DFT results

CaCoSi [P4/nmm] | r2SCAN, with faces that a learned potential relaxed and DFT didn't | formation energy of a 5 nm particle, from slabs that a learned potential relaxed and DFT didn't: -0.314 eV per atom
Be3Ga2Hf3O12 [Ia-3d] | HSE06 | computed least direct gap: 5.13 eV | computed band gap with spin-orbit coupling: 5.14 eV
Zr2TaSi2 [P4/mbm] | r²SCAN | shear modulus: 116 GPa | Young's modulus: 282 GPa
SrLa2Al3O9 [P-3m1], V_O^0 | r²SCAN | change of the net moment by a vacancy: -3.89 μB
NaPtSc6I12 [R-3] | r2SCAN+rVV10 | shear modulus: 15 GPa | Young's modulus: 37 GPa
Ta2O5 [Fm-3m] | HSE06 | net moment: 0.00 μB per atom
Ag2Hg2SiS5 [C2] | r²SCAN | density: 5.76 g/cm³ | energy above competing phases: 27 meV/atom | cohesive energy: 2.96 eV/atom
NaZr2Ta4Bi2(001) slab [I4/mmm] | r²SCAN | surface energy: 0.41 J/m²
LiNbO2 [P-6m2] | r²SCAN | bulk modulus: 163 GPa
GeSe [Pnnm] | HSE06 | computed least direct gap: 0.31 eV [lab value: GeSe (orthorhombic layered, Pnma): smallest direct gap = 1.21 eV (300 K, photoreflectance)]
Na2Zn7Sn2As8 [Pmmn] | r2SCAN+rVV10 | density: 5.33 g/cm³ | energy above competing phases: 12 meV/atom | cohesive energy: 2.71 eV/atom
Zn14InGa3O20 [P2/m] | PBEsol | net moment: 0.00 μB per atom
MgFeRu3Os2Al2Si7 [P-1] | HSE06 | computed least direct gap: 0.92 eV | computed band gap with spin-orbit coupling: 0.83 eV
Li5Zn2N3 [R-3m] | r²SCAN | density: 3.47 g/cm³ | energy above competing phases: 19 meV/atom | cohesive energy: 2.95 eV/atom
Sr3P2H4 [R-3m] | HSE06 | computed band gap: 2.10 eV
Ba2CdO3 [Immm] | a learned potential, on a structure that the potential relaxed and DFT didn't | volume by a learned potential, on a structure that it relaxed and DFT didn't: 18.45 Å³ per atom | formation energy by a learned potential, on a structure that it relaxed and DFT didn't: -2.303 eV per atom | energy above rivals by a learned potential, on a structure that it relaxed and DFT didn't: 80 meV per atom
nevskite (BiSe) | r2SCAN+D4 | shear modulus: 17 GPa | Young's modulus: 44 GPa
GaAlTe2 [Cm] | r2SCAN+rVV10 | bulk modulus: 23 GPa
In12Sn5Te12 [I-43m] | r2SCAN+rVV10 | energy of formation: -0.34 eV per atom
Hf3Au4Sn4 [Cm] | HSE06 | computed band gap: 0.44 eV
Ca9Y2O12 [P-3m1] | HSE06 | density: 3.65 g/cm³ | energy above competing phases: 40 meV/atom
SiBCP(071) slab [Pmm2] | r2SCAN+rVV10 (remark: may be polar) | surface energy: 3.05 J/m²
CsBaHfTaO6 [Cmcm] | r²SCAN | volume: 15.6 Å³ per atom
W24Mo3TcGeAs [P4mm] | r²SCAN | bulk modulus: 271 GPa